DFT results

| compound | symmetry | system | theory | remark | result | lab value |
|---|---|---|---|---|---|---|
| Mg2ZnO3 | No. 164 | Sb-for-Zn substitution (Sb_{Zn}), 1 in 6 | r2SCAN+D3(BJ)-ATM | doubtful | net magnetic moment of the simulation cell (spin only) 0.125 Bohr magnetons; highest spin magnetic moment among all atomic sites 0.009 Bohr magnetons | - |
| Co3Pt2Cu3 | P-4m2 | - | EAM (force field) | - | bulk modulus 177 GPa | - |
| GeSb2Se2Te2 | R3m | - | DFT (PBE) | - | calculated E_g 0.3 eV | - |
| Sb3GaS4Te2 | No. 8 | - | vdW-DF-C09 | - | volume per atom 25 Å³ per atom | - |
| CdZn5O6 | No. 156 | neutral O monovacancy (V_{O}) (site 6 of 6), 36-atom cell | DFT (r2SCAN) | - | calculated largest gap near E_F 0.606 eV; calculated energy gap between occupied and unoccupied states 0.606 eV | - |
| TiO2(B) | C2/m | (001) surface, 19.0 Å film | DFT (PBEsol) | - | ionisation energy 7.1 eV | TiO2 (P42/mnm): ionisation energy = 7.36 eV (single crystal, (001) face, photoelectron spectroscopy) |
| Zn2PI | P3m1 | - | DFT (PBEsol) | - | length of lattice vector a 4.028 Å; unit-cell parameter c 7.154 Å; density 4.767 g/cm3; mean nearest-neighbour (NN) spacing 2.397 Å; min. internuclear distance 2.249 Å | - |
| In2SeS | No. 6 | - | HSE06@PBE | - | calculated E_g 1.3 eV | - |